Compound  Space group  Case  Functional  Volume [Å³/atom]  experimental value
hexagonal CuNbZn  P-6m2, hexagonal  -  r2SCAN meta-GGA  14  -
tetragonal AlInTe₄Zn  I-4, tetragonal  -  r2SCAN meta-GGA  33  -
LiO  C2/m  -  PET-MAD-S 1.6 (machine-learned potential)  9  LiO (P63/mmc): volume = 8.47 Å³/atom (diffraction)
rhombohedral Ag₂Cl₆MgSn  R3, rhombohedral  -  PBE0  25  -
tetragonal Ge₂LaPdSi  I4mm, tetragonal  -  PET-MAD-S 1.6 (machine-learned potential)  19  -
ZrInAl2  I-4m2  -  WC  19  -
ZnZr3  Pmmn  -  r2SCAN meta-GGA  21  -
rhombohedral ordered GaTe₀.₅S₀.₅  R3m, rhombohedral  at 1 GPa  r2SCAN+rVV10  25  -
cubic Mg₂FeH₆ (dimagnesium iron hexahydride)  Fm-3m, cubic  at 5 GPa  r2SCAN meta-GGA  7  Mg2FeH6 (Fm-3m) at ambient pressure: volume = 7.38 Å³/atom (diffraction)
cubic CoFeSiTi  F-43m, cubic  -  DFT (PBEsol)  11  -
rhombohedral ordered In₀.₂Al₀.₈P₀.₈As₀.₂  R3m, rhombohedral  -2% strain applied along the [1-100] axis  GFN1-xTB (tight binding)  22  -
tetragonal Mo₈Pd  I4/mmm, tetragonal  -  MACE-MPA-0 (machine-learned potential)  16  -
alpha-germanium(II) telluride  R3m, rhombohedral  +1% strain applied along the [1-100] axis  r2SCAN meta-GGA  28  unstrained GeTe (Fm-3m): volume = 26.81 Å³/atom (diffraction)
rhombohedral CGaW₂  R3m, rhombohedral  -  HISS  13  -
BiFeO3  R-3c  -  SevenNet-0 (machine-learned potential)  12  BiFeO3 (R3c): volume = 12.40 Å³/atom (10 K, diffraction)
trigonal AlBGa₂P₄  P3m1, trigonal  +3% (10-10) biaxial strain  HSE06 hybrid DFT  19  -